DFT results

DFT-LDA run on tetragonal strontium molybdate, (001) slab, thickness t = 12.2 Å finished: computed bandgap = 3.5 eV
DFT-LDA run on WMoS4 (space group C2/m), sheet, 2 layers finished: computed bandgap = 1.2 eV; vs observed: WMoS4 (alloy, P63/mmc): band gap 2.2 eV (1 layer, 300 K, scanning tunnelling spectroscopy)
vdW-DF run on C49 hafnium disilicide finished: computed bandgap = 0.0 eV; vs observed: band gap 0 eV (metallic, no gap)
HSE06@PBE run on ordered Sr0.5Ca0.5Br2 (space group #166), (11-20) slab, thickness t = 7.8 Å finished: computed bandgap = 4.6 eV
DFT-LDA run on iron, thin film exposing the (0001) face, ca. 10 Å thick, outermost iron exchanged for ruthenium finished: computed bandgap = 0.0 eV
DFT-LDA run on Au5W3 (space group #229) finished: computed bandgap = 0.0 eV
GGA-PBEsol run on tin disulfide (space group #227), (001) slab, thickness t = 5.2 Å finished: computed bandgap = 1.3 eV; vs observed: bulk SnS2 (P-3m1): optical gap 2.29 eV (300 K, piezoreflectance)
GGA-PBEsol run on MgSeTe2Zn2 (space group #44), (010) slab, thickness t = 4.3 Å finished: computed bandgap = 1.8 eV
HSE06@PBE run on scheelite-type PWO (space group #88) finished: computed bandgap = 4.4 eV; vs observed: band gap 3.9 eV (scheelite)
HSE06@PBE run on monoclinic hafnia (space group #14), (010) slab, thickness t = 5.2 Å finished: computed bandgap = 3.5 eV; vs observed: bulk HfO2 (monoclinic, P21/c): band gap 6.0 eV (approximate)
r2SCAN meta-GGA run on Ge6SSe6Sn2Te (space group #8) finished: computed bandgap = 1.0 eV
RPBE run on layered hexagonal AlN (space group P63/mmc), (11-20) surface, 9.9 Å film finished: computed bandgap = 2.1 eV; vs observed: bulk AlN (2H, P63mc): band gap 6.2 eV (300 K)
GGA-PBE run on Sr2SnSbP2 (space group P4mm) finished: computed bandgap = 0.0 eV
r2SCAN meta-GGA run on wurtzite cadmium oxide, (10-10) slab, thickness t = 6.2 Å finished: computed bandgap = 0.9 eV; vs observed: bulk CdO (Fm-3m): optical gap 2.2 eV
revPBE run on hexagonal sodium antimonide (space group #194), (10-11) slab, thickness t = 8.3 Å finished: computed bandgap = 0.4 eV; vs observed: Na3Sb (hexagonal, P63/mmc): band gap 1.1 eV (n-type photocathode)
HSE06@PBE run on AgLuSe2 (space group #19) finished: computed bandgap = 2.2 eV
GGA-PBEsol run on rutile-type zirconium dioxide, (100) slab, thickness t = 9.8 Å finished: computed bandgap = 3.9 eV; vs observed: ZrO2 (phase not stated): band gap 5.8 eV (gate oxide)
r2SCAN meta-GGA run on 1T-TaSe2 (space group P-3m1) finished: computed bandgap = 0.0 eV; vs observed: TaSe2 (P63/mmc): band gap 0 eV (a metal, no gap)
GLLB-SC run on Si5Sn (space group #44) finished: computed bandgap = 0.7 eV
DFT-LDA run on Cs2TlInF6 (space group Fm-3m) finished: computed bandgap = 3.6 eV
r2SCAN meta-GGA run on CsCl-type cesium iodide, (110) slab, thickness t = 16.5 Å finished: computed bandgap = 4.1 eV; vs observed: bulk CsI (CsCl type, Pm-3m): band gap 6.1 eV
HSE06@PBE run on ordered Ge0.5Si0.5O2 (space group #109) finished: computed bandgap = 4.9 eV
HSE06@PBE run on cubic strontium fluoride, (111) slab, thickness t = 13.3 Å finished: computed bandgap = 8.5 eV
optB88-vdW run on molybdenum phosphide (space group #187), (11-20) slab, thickness t = 9.7 Å finished: computed bandgap = 0.0 eV; vs observed: bulk MoP (P-6m2): band gap 0 eV (a metal, no gap)
HSE06@PBE run on AlB3Ga2P6 (space group #8) finished: computed bandgap = 1.2 eV
HSE06+D3(BJ) run on gamma-alane, (010) slab, thickness t = 3.7 Å finished: computed bandgap = 4.4 eV; vs observed: bulk AlH3 (R-3c): optical gap 3.72 eV (powder, UV-vis diffuse reflectance absorption edge)
HSE06@PBE run on orthorhombic distrontium silicide finished: computed bandgap = 0.9 eV
DFT-LDA run on gamma-nickel, (311) slab, thickness t = 11.4 Å finished: computed bandgap = 0.0 eV; vs observed: bulk Ni (Fm-3m): band gap 0 eV (a metal, no gap)
GGA-PBE run on Sn4Sb2BrCl (space group P2/m) finished: computed bandgap = 0.0 eV
GGA-PBE run on ordered InSe0.5S0.5 (space group #160), 2D form, 1-layer finished: computed bandgap = 1.7 eV
HSE06 hybrid DFT run on NaCl-type strontium oxide, (110) slab, thickness t = 3.6 Å finished: computed bandgap = 2.8 eV; vs observed: bulk SrO (Fm-3m): band gap 5.77 eV
TPSS run on Cd8MgSe10Zn (space group #6) finished: computed bandgap = 0.9 eV